First-principles data

## LaYGa2O6 (P4/mmm), on the lattice of LaYAl2O6
SevenNet-0 (machine-learned potential) results
elastic modulus C44: 81.72 GPa

## monoclinic TiPdSi2 (P2_1/m)
PBEsol results
N(E) within ~0.2 eV of EF: 0.334 states/eV per atom

## tetragonal Al2AsP (P-4m2)
PBE results
mean atomic volume: 22 Å3/atom

## inverse Heusler Fe2NiSi
PBE results
net magnetic moment μ: 1.2 μ_B/atom
observed: saturation moment per atom = 1.025 μB (inverse Heusler, Hg2CuTi type, SQUID magnetometry)

## c-BN, at 3 GPa
r²SCAN results
mean atomic volume: 6 Å3/atom
observed: BN (F-43m) at ambient pressure: volume = 5.91 Å³/atom (diffraction)

## tetragonal Sr2ZrTiO6 (P4/mcc), +3% biaxial strain in the (001) plane, other dimensions held
PBEsol results
remark: doubtful
directionally averaged hole effective mass (harmonic mean): 1.988 m0

## hexagonal TaN (P6_3mc)
PBE results
mean atomic volume: 13 Å3/atom
observed: TaN (P6/mmm): volume = 11.28 Å³/atom (diffraction)

## SiO2 (P6222), +2% biaxial strain in the (11-20) plane
PBEsol results
theoretical Eg (direct): 5.652 eV
observed: unstrained SiO2 (P42/mnm): optical gap = 8.75 eV (single crystal, 290 K, optical absorption threshold)

## In2Si2O7 (C2/m), at 12 GPa
PBEsol results
mean atomic volume: 11 Å3/atom
observed: In2Si2O7 (C2/m) at ambient pressure: volume = 11.89 Å³/atom (300 K, diffraction)

## hexagonal NbCrSi (P-62m)
PBE results
remark: doubtful: it includes the strain energy of another functional's geometry
heat of formation: -0.5 eV atom⁻¹

## wurtzite HgTe (P63mc), started as wurtzite
Stillinger-Weber (force field) results
mean atomic volume: 34 Å3/atom
observed: HgTe (F-43m): volume = 33.70 Å³/atom (diffraction)

## hexagonal InGaAl2N4 (P-6m2), at 8 GPa
HSE06@PBE results
theoretical bandgap energy: 2.7 eV

## 1T-HfS2 (P-3m1), -0.5% biaxial strain in the (0001) plane
PBE+D3(BJ) results
lowest zone-center optical phonon frequency (negative if imaginary): 157.5 cm-1

## monoclinic MgCuZn2O4 (Pm)
PBEsol results
mean atomic volume: 12 Å3/atom

## TiMnGa2 (Cmmm)
PBE results
N(E) within ~0.2 eV of EF: 0.636 states/eV per atom
spin polarisation in the vicinity of the Fermi level: 4.17 %
maximum atom-resolved spin moment: 2.430 μB

## hcp Mg (P63/mmc), +3% biaxial strain in the (10-10) plane
LDA results
N(E) within ~0.2 eV of EF: 0.434 states/eV per atom

## Rb2NaBiCl6 (P4/mmm)
PBE results
cell parameter a: 5.462 Å
lattice parameter c: 11.41 Å
crystallographic density Dx: 3.003 g/cm³
mean nearest-neighbour distance: 2.848 Å
smallest first-neighbour distance of chlorine: 2.673 Å
longest Cl–X distance (X = first-shell neighbor): 2.731 Å

## orthorhombic B2NP (Cmm2)
GFN1-xTB (tight binding) results
remark: doubtful
directionally averaged hole effective mass (harmonic mean): 0.494 m0

## Al2GaP2As (P3m1)
PBE+D3(BJ) results
mean atomic volume: 21 Å3/atom

## HfSeTe, isolated sheet, +3.6% biaxial strain in its plane
HSE06 results
theoretical bandgap energy: 0.7 eV

## tetragonal Al2SbAs (P-4m2)
PBE results
elastic modulus C13: 41.35 GPa
elastic modulus C33: 88.11 GPa
elastic modulus C44: 42.08 GPa

## Sr2HfTiO6 (Pmm2)
SevenNet-0 (machine-learned potential) results
mean atomic volume: 13 Å3/atom

## Ba3YFeO6 (R-3c)
r²SCAN results
maximum atom-resolved spin moment: 4.060 μB

## Li2SnF6 (P-31m), +0.5% uniaxial strain along [11-20]
PW91 results
theoretical Eg (direct): 4.427 eV

## wurtzite AlN, on the lattice of GaN
PBEsol results
elastic modulus C33: 307.5 GPa
elastic modulus C44: 103.0 GPa
Poisson's ratio (Voigt–Reuss–Hill average): 0.184
polycrystalline longitudinal elastic wave velocity vl: 9.982 km s⁻¹
polycrystalline shear wave velocity: 6.214 km s⁻¹
Debye characteristic temperature from elastic data: 907.0 K
observed: unstrained AlN (P63mc): Poisson's ratio = 0.24 (ceramic), longitudinal speed of sound = 10500 m/s (ceramic), transverse speed of sound = 6.27 km/s (typical polycrystalline ceramic, density 3.23 g/cm3), Debye temperature = 966 K (single crystal, from elastic constants, average of measured single-crystal elastic constants); unstrained AlN (hexagonal, P63mc): C33 = 395 GPa (single crystal, 298 K); unstrained AlN (wurtzite, P63mc): C44 = 120 GPa (300 K)

## trigonal TiMo3CN3 (P3m1), -0.8% biaxial strain in the (0001) plane
PBEsol results
mean atomic volume: 10 Å3/atom

## tetragonal YGaN2 (I4_1/amd), on the lattice of YAlN2
PBEsol results
effective mass of electrons: 0.41 m0

## orthorhombic Co4Pd (Cmcm), -1.5% uniaxial strain along [100]
PBE results
cell parameter a: 12.93 Å
cell length b: 4.436 Å
lattice parameter c: 4.128 Å
crystallographic density Dx: 9.597 g/cm³
mean nearest-neighbour distance: 2.432 Å
smallest first-neighbour distance of cobalt: 2.398 Å

## triclinic NiSb2F12 (P-1)
r2SCAN+rVV10 results
crystallographic density Dx: 4.743 g/cm³
mean nearest-neighbour distance: 1.904 Å
cell parameter a: 4.876 Å
cell length b: 5.315 Å
lattice parameter c: 8.422 Å
Ni-site bond length averaged over the 6 nearest neighbours: 1.998 Å

## Ag2Ni3Sn2 (Cm), -3% biaxial strain in the (010) plane
PBEsol results
mean atomic volume: 16 Å3/atom

## orthorhombic TiNiGeV (Pmn2_1)
PET-OMat-S (machine-learned potential) results
mean atomic volume: 14 Å3/atom

## monoclinic CdHgZn2S4 (Cm)
PBE results
mean atomic volume: 23 Å3/atom